First-principles data

As measured, TiS2 (P-3m1) has a volume of 18.96 Å³/atom (diffraction). When trigonal titanium disulfide [P-3m1, #164] is calculated with r2SCAN+rVV10, the atomic volume is 19 Å3/atom. Measurements on Ru2ZrBa3O9 (P63/mmc) find a volume of 13.76 Å³/atom (diffraction). When trigonal Ru2ZrBa3O9 [P-3m1, #164] is calculated with r2SCAN, the atomic volume is 13 Å3/atom. We ran MEAM (force field) on orthorhombic NiFeMn [Imm2, #44] (+2.4% biaxial strain in the (001) plane) and found that its atomic volume is 12 Å3/atom. When Mg3Se2Te [P3m1] (-0.75% biaxial strain in the (0001) plane) is calculated with PBEsol, the energy difference ΔE with respect to the unstrained lattice is 0.765 meV/atom and the mean biaxial stress (tension positive) is -0.509 GPa. When alpha-germanium selenide (-4.5% uniaxial strain along [001], other dimensions held) is calculated with MS2 (remark: doubtful: the gap is so narrow that the bands may be inverted), the effective mass of electrons is 0.21 m0. We ran r2SCAN on orthorhombic Cr2WB3 [Amm2, #38] and found that its near-Fermi-level density of states (DOS, window half-width ≈ 0.4 eV) is 0.560 states/eV per atom. When a 2D sheet of ordered Hf0.5Zr0.5Se2 (+3% uniaxial strain along a shortest lattice vector) is calculated with PBE, the calculated direct band gap is 0.518 eV. We ran PET-MAD-S 1.6+D3(BJ) (machine-learned potential) on tetragonal ordered Sc0.8Ga0.2N [I4/mmm, #139] (remark: without LO-TO splitting) and found that its highest optical phonon frequency at Γ is 710 cm⁻¹.